[an optimally tuned hybrid with spin-orbit coupling] YScSi2O7 in C2, #5: calculated energy gap = 8.22 eV
[HSE06] SrSb2S4 in P2_1/c, #14: calculated energy gap = 2.09 eV
[HSE06+D3] CuBS2 in I-42d: calculated energy gap = 2.65 eV; vs observed: band gap 3.61 eV (powder, UV-Vis diffuse reflectance)
[HSE06] Fe2TiO5 (ferric titanate) in P-1, #2: calculated energy gap = 3.24 eV; vs observed: Fe2TiO5 (pseudobrookite, Cmcm): band gap 2.3 eV (single crystal, approximate value)
[HSE06] Ca2BeSi2O7 in P-421m: calculated energy gap = 6.93 eV
[HSE06] InGaS3 in P6_1, #169: calculated energy gap = 3.20 eV; vs observed: band gap 2.73 eV (imaging spectroscopic ellipsometry)
[HSE06] Pb2Bi2Po5 in P-3m1, #164 (remark: without spin-orbit coupling): calculated energy gap = 0.38 eV
[r²SCAN] Zn3Ga in Pm-3m, #221: calculated energy gap = 0.00 eV
[DD-r²SCANH with spin-orbit coupling] Ba2Sn3O8 in C2/m, #12: calculated energy gap = 5.20 eV
[HSE06] Na2BaHgSb2 in Pmc2_1, #26: calculated energy gap = 0.10 eV
[an optimally tuned hybrid with spin-orbit coupling] Bi2Mg4O9 in P-3c1: calculated energy gap = 3.72 eV
[HSE06] Cd4Al6O12Te in I-43m, #217: calculated energy gap = 3.92 eV
[HSE06] Na2ZnGaF7 in Imma: calculated energy gap = 6.44 eV
[r²SCAN+rVV10] CsIr2In9 in P6/mmm, #191: calculated energy gap = 0.00 eV
[HSE06] Fe3Al2Si3 in P-1, #2: calculated energy gap = 1.00 eV; vs observed: band gap 0.18 eV (polycrystal, Arrhenius plot of resistivity)
[HSE06] GeSb4Se7 in P-3m1, #164: calculated energy gap = 0.44 eV
[DD-RSH-CAM with spin-orbit coupling] Mg2NbN3 in C2/c, #15: calculated energy gap = 2.80 eV
[DD-r²SCANH with spin-orbit coupling] ZnGeAsP in Cc, #9: calculated energy gap = 1.51 eV
[r²SCAN] Sc6Sn2O in P-3m1, #164: calculated energy gap = 0.00 eV
[HSEsol] AlGe26Te27 in Fm-3m, #225: calculated energy gap = 0.00 eV
[HSE06] In4SnS4 in Pa-3: calculated energy gap = 2.08 eV
[HSE06] BiSbTe2S in R3m, #160: calculated energy gap = 0.68 eV
[HSE06] In2GeSe in R-3m, #166: calculated energy gap = 0.00 eV
[r²SCAN] Ta5Al3C in P6_3/mcm, #193: calculated energy gap = 0.00 eV
[B3LYP] Si28C3O in I-43m, #217, spin polarization neglected: calculated energy gap = 1.09 eV
[HSE06] Q-phase sodium niobate: calculated energy gap = 3.84 eV; vs observed: optical gap 3.52 eV (at an unstated temperature, from a diffuse-reflectance Tauc plot, on a powder)
[HSE06] Au2GeTe2Se in Cmc2_1, #36: calculated energy gap = 0.00 eV
[HSE06] Ca3GaAs3 in Pnma, #62: calculated energy gap = 1.02 eV
[HSE06] Cs2S2O6 (cesium dithionate) in P6_3mc, #186: calculated energy gap = 6.95 eV
[r²SCAN] Zr8V15O52(AsO4) in R3, #146: calculated energy gap = 3.02 eV
[HSE06] GeSiS3 in P21/c: calculated energy gap = 3.08 eV
[r²SCAN] Sr4MnPdO8 in Cmmm, #65: calculated energy gap = 0.00 eV